First-principles data

compound & space group & observed & functional & formation energy per atom [eV/atom] \\
\hline
tetragonal PaNiRhGa$_{2}$ & P4/nmm & - & DFT (r2SCAN) & -0.6 \\
cubic SrTiF$_{6}$ & Fm-3m & - & DFT (r2SCAN) & -3.9 \\
rhombohedral Bi$_{12}$RuO$_{20}$ & R3 & - & DFT (r2SCAN) & -1.2 \\
monoclinic KLaCuWO$_{6}$ & P2$_{1}$/m & - & hybrid DFT (HSE06) & -2.3 \\
trigonal ScGaB & P-3m1 & - & DFT (r2SCAN) & -0.6 \\
Pd8BrF15 & R3 & - & r²SCAN0 & -1.6 \\
trigonal ZrPo$_{2}$ & P-3m1 & - & r²SCAN+D4 & -0.8 \\
monoclinic LiTi$_{2}$B$_{6}$ & C2/m & - & DFT-PBEsol & -0.7 \\
cubic MgPtTe & F-43m & - & DFT (r2SCAN) & -0.7 \\
monoclinic Rb$_{3}$Ba$_{10}$Cu$_{2}$Nb$_{15}$O$_{50}$ & P2/m & - & DFT (r2SCAN) & -2.9 \\
hexagonal Hf$_{3}$V$_{2}$Si$_{3}$ & P6$_{3}$/mcm & - & DFT (r2SCAN) & -0.8 \\
cubic KFeO$_{2}$ & P2$_{1}$3 & KFeO2 (Pbca): formation enthalpy -691 kJ/mol (298 K, thermochemical tables) & DFT-PBEsol & -1.5 \\
Ti12In5C8 & P-6m2 & - & DFT (r2SCAN) & -0.8 \\
hexagonal Ta$_{3}$Mo$_{2}$Si$_{2}$N$_{8}$ & P6$_{3}$/mmc & - & DFT (r2SCAN) & -1.0 \\
monoclinic Ba$_{8}$BiV$_{15}$O$_{40}$(SeO$_{3}$)$_{8}$ & Pm & - & DFT (r2SCAN) & -2.3 \\
rhombohedral Pt$_{50}$SnBi & R-3 & - & DFT (r2SCAN) & 0.0 \\
tetragonal Nb$_{5}$S$_{4}$ & I4/m & - & DFT (r2SCAN) & -1.0 \\
orthorhombic RbVN$_{2}$ & Cmce & - & r²SCAN+rVV10 & -1.0 \\
triclinic Li$_{2}$Sr$_{2}$GaAlN$_{4}$ & P-1 & - & DFT (r2SCAN) & -0.9 \\
trigonal CaSnTe$_{2}$ & P-3m1 & - & HSE06+D3 & -1.0 \\
tetragonal SrLa$_{9}$Al$_{2}$N$_{8}$ & P4mm & - & DFT (r2SCAN) & -1.3 \\
tetragonal TaW$_{8}$Re$_{4}$Si$_{26}$ & I4/m & - & DFT (r2SCAN) & -0.3 \\
rhombohedral Sc$_{5}$Ta$_{2}$C$_{6}$Br & R-3m & - & DFT (r2SCAN) & -0.9 \\
orthorhombic Mg$_{7}$Zn$_{8}$AlOF$_{31}$ & Cmm2 & - & r²SCAN+rVV10 & -3.2 \\
rhombohedral ordered Hf$_{0.4}$Zr$_{0.6}$Ge & R-3m & - & DFT-PBEsol & -0.7 \\
cubic Cs$_{2}$HfTa$_{3}$O$_{9}$F$_{3}$ & P-43m & - & DFT (r2SCAN) & -3.3 \\
orthorhombic Rb$_{3}$NbTeS$_{3}$ & Pnma & - & r²SCAN+rVV10 & -1.4 \\
cubic PaRu$_{2}$Al & Fm-3m & - & DFT (r2SCAN) & -0.6 \\
hexagonal V$_{3}$AuC$_{2}$ & P6$_{3}$/mmc & - & DFT (r2SCAN) & -0.5 \\
cubic Sc$_{2}$Mo$_{3}$O$_{12}$ & Ia-3d & - & DFT (r2SCAN) & -2.6 \\
rhombohedral Ti$_{4}$GeC$_{2}$O & R-3m & - & DFT (r2SCAN) & -1.4 \\
orthorhombic ZrGe$_{7}$O$_{16}$ & Immm & - & hybrid DFT (HSE06) & -1.9 \\